According to rVV10, triclinic ordered Hf0.5Ti0.5SnSeTe3 [P1] (remark: doubtful: it relaxed to a cell whose proportions differ from the given one's by over 8%) has a V/N of 30.5 Å3/atom.
At the PET-MAD-S 1.6 (machine-learned potential) level, rhombohedral Ga4NPSb2 [R3m] shows a V/N of 22.1 Å3/atom.
According to r²SCAN, RuCuAl4 [C2/m] (-1.5% uniaxial strain along [100]) has a V/N of 13.7 Å3/atom.
According to GGA-PBEsol, Nb6Mo5Ti [Immm] has a V/N of 16.3 Å3/atom.
At the GGA-PBEsol level, triclinic Mn6PdPt3Ni4 [P1] (remark: not the ground state) shows a V/N of 13.1 Å3/atom.
According to PET-MAD-S 1.6 (machine-learned potential), hexagonal Zr2S [P6_3/mmc] (P = 10 GPa) has a V/N of 18.8 Å3/atom.
At the MACE-MPA-0 (machine-learned potential) level, cubic Ba2MgSeO6 [Fm-3m] (-1.2% biaxial strain parallel to (001)) shows a V/N of 13.0 Å3/atom.
At the vdW-DF level, Sc3HfCd4 [P4/mmm] shows a V/N of 22.3 Å3/atom.
At the EAM (force field) level, orthorhombic PtPdNi3 [Imm2] shows a V/N of 12.4 Å3/atom.
At the EAM (force field) level, Ti3Co4 [I4/mmm] shows a V/N of 13.7 Å3/atom.
According to revTPSS, tetragonal La5CoSn [P4/mmm] (-3.6% biaxial strain parallel to (001)) has a V/N of 27.5 Å3/atom.
According to r²SCAN, orthorhombic Zr2TiRh3 [Immm] has a V/N of 17.0 Å3/atom.
At the PET-OMat-S (machine-learned potential) level, orthorhombic YCrFeCoC [Pmmm] (-3% biaxial strain parallel to (001)) shows a V/N of 12.1 Å3/atom.
According to MACE-MPA-0 (machine-learned potential), monoclinic KH2PO3S [Cm] has a V/N of 15.2 Å3/atom. As measured, it has a volume of 14.40 Å³/atom (293 K, diffraction).
According to r2SCAN-L, tetragonal NaFeP [P4/nmm] has a V/N of 15.7 Å3/atom.
At the r²SCAN level, rhombohedral CdGe2 [R-3m] shows a V/N of 22.4 Å3/atom.
At the PET-MAD-S 1.6+D3(BJ) (machine-learned potential) level, rhombohedral B2AsBi [R3m] (+1% uniaxial deformation along [11-20]) shows a V/N of 17.0 Å3/atom.
At the r²SCAN level, monoclinic Sc2Mn2Ga2C [C2/m] shows a V/N of 14.4 Å3/atom.
According to MACE-MPA-0 (machine-learned potential), orthorhombic La2Fe4RhB4 [Fmmm] has a V/N of 12.9 Å3/atom.
At the r²SCAN level, orthorhombic RuAs4 [C222_1] shows a V/N of 18.9 Å3/atom.
According to r²SCAN, tetragonal TiCo2Sn [P4/mmm] (+0.5% biaxial strain parallel to (001)) has a V/N of 14.3 Å3/atom. Experimentally, unstrained TiCo2Sn (Fm-3m) has a volume of 13.91 Å³/atom (diffraction).
According to GGA-PBEsol, rhombohedral Hf3Ru4Zn [R-3m] (+1% biaxial strain parallel to (0001)) has a V/N of 15.9 Å3/atom.
At the rVV10 level, orthorhombic thiocarbamide [P2_12_12] (P = 0.5 GPa) shows a V/N of 10.3 Å3/atom.
According to GGA-PBEsol, triclinic Rh4BiP3S4 [P1] (P1 atomic arrangement with 42% mixed pairs) has a V/N of 16.0 Å3/atom.